How well do first-principles methods describe BaCaAlF7 (P2/c)?

### Volume
| source | value | notes |
|---|---|---|
| r2SCAN | 13.47 Å³/atom | calculated |
| r2SCAN+rVV10 | 13.24 Å³/atom | calculated |
| lab | 13.59 Å³/atom | 293 K, diffraction |